Calculated properties

Task: estimate the r2SCAN+U (on a learned potential's structures, which DFT didn't relax again where its forces were small, with any size correction from that potential's own relaxations) result for La₂FeAlO₆ (space group R3̄) (ion: H, by: interstitial, directions: 3).
Answer: 3D migration barrier of interstitial H 0.25 eV

Task: estimate the HSE06+D3 result for (NH₄)₈TcO₄(IO₄)₇ (space group P4̄).
Answer: mass density 3.08 g/cm3

Q: What does r2SCAN give for the (001) surface of LaHf₂Ir₂ (space group I4/mmm)?
A: The specific surface energy is 1.42 J/m².

Q: What does r2SCAN give for Be₁₀AlCl₃F₂₀ (space group C2)?
A: The heat of formation is -3.26 eV atom⁻¹.

Task: estimate the HSE06 result for CdZn2Sn3N6 (space group I-4).
Answer: calculated band gap 0.99 eV

Task: estimate the r2SCAN+rVV10 result for niobia (Nb₂O₅) (space group C2/m).
Answer: mass density 4.83 g/cm3, decomposition energy (negative if stable) 45 meV/atom and cohesive energy of the solid 6.86 eV atom⁻¹
In the lab, Nb2O5 (phase not stated) shows a density of 4.47 g/cm³ and a cohesive energy of 6.85 eV per atom (atomization enthalpy at 298 K, from measured heats, thermochemical cycle).

Q: What does HSE06+D3 give for barium sulphide (BaS) (space group Cmcm)?
A: The heat of formation is -2.34 eV atom⁻¹.
Experiment gives BaS (Fm-3m) a formation enthalpy of -465 kJ/mol (293 K).

Task: estimate the r2SCAN result for the (0001) surface of La₂Pd₆B (space group R3̄m).
Answer: E_vac − EF 3.77 eV

Q: What does r2SCAN+rVV10 give for KTi₃Sb₅ (space group P6/mmm)?
A: The calculated band gap is 0.00 eV.

Task: estimate the r2SCAN result for the (011) surface of NaY₂S₃ (space group Immm).
Answer: E_vac − EF 1.73 eV

Q: What does r2SCAN give for scandium zirconate (Sc₄Zr₃O₁₂) (space group P1̄)?
A: The bulk modulus B0 is 193 GPa.

Q: What does r2SCAN+U give for Ho₂Mn₂O₇ pyrochlore (remark: 4f moments left out)?
A: The maximum local moment m_max is 2.70 μB, the μ0M is 0.58 T and the FM stabilisation energy against the most favourable competing order is 5 meV per magnetic atom.
In experiments on it, the saturation moment per atom is 1.127 μB (powder, SQUID saturation magnetisation at 5 K).

Task: estimate the HSE06, as a correction to r2SCAN+rVV10 result for the (010) surface of Rb₂LiAlAs₂ (space group Ibam).
Answer: IP (HSE06) 1.87 eV and depth of the HSE06 conduction band edge below the vacuum level at the most stable surface -0.26 eV

Q: What does HSE06 give for LiNd₃CuHf(SO₄)₄(TeO₃)₄ (space group P1) (remark: 4f moments left out; the magnetic order is undecided)?
A: The maximum local moment m_max is 0.77 μB and the μ0M is 0.02 T.

Task: estimate the r2SCAN+rVV10 result for BaRuP2O7 (space group P21/c).
Answer: modulus of elasticity in shear 36 GPa and E 94 GPa

Task: estimate the r2SCAN result for yttrium orthoaluminate (YAlO₃) (space group Ia3̄).
Answer: mass density 4.67 g/cm3, decomposition energy (negative if stable) 49 meV/atom and cohesive energy of the solid 6.83 eV atom⁻¹
As measured, YAlO3 (perovskite, Pnma) has a density of 5.37 g/cm³ (single crystal).

Task: estimate the r2SCAN+rVV10 result for CsCuUTeS₂ (space group Cmcm).
Answer: mass density 5.66 g/cm3, decomposition energy (negative if stable) 33 meV/atom and cohesive energy of the solid 4.56 eV atom⁻¹

Q: What does r2SCAN give for Ti₂Ir₃O₁₀ (space group Cmmm)?
A: The heat of formation is -1.87 eV atom⁻¹.

Task: estimate the r2SCAN result for Mg₂Pt₃O₆(OH)₄ (space group R3̄).
Answer: heat of formation -1.24 eV atom⁻¹

Q: What does r2SCAN+rVV10 give for Li6GeTe (space group I41/amd)?
A: The modulus of elasticity in shear is 27 GPa and the E is 64 GPa.

Q: What does r2SCAN give for the (100) surface of AgMg₂₃Cd₇GaO₃₂ (space group Cm) (remark: may be polar)?
A: The specific surface energy is 1.25 J/m².

Q: What does r2SCAN give for LaNi4Si (space group Cmmm)?
A: The calculated band gap is 0.00 eV.

Q: What does r2SCAN give for ZnInAlTiN₄ (space group Pc)?
A: The heat of formation is -0.94 eV atom⁻¹.

Task: estimate the r2SCAN result for NaNi₅Ge₃ (space group P4/mmm).
Answer: heat of formation -0.24 eV atom⁻¹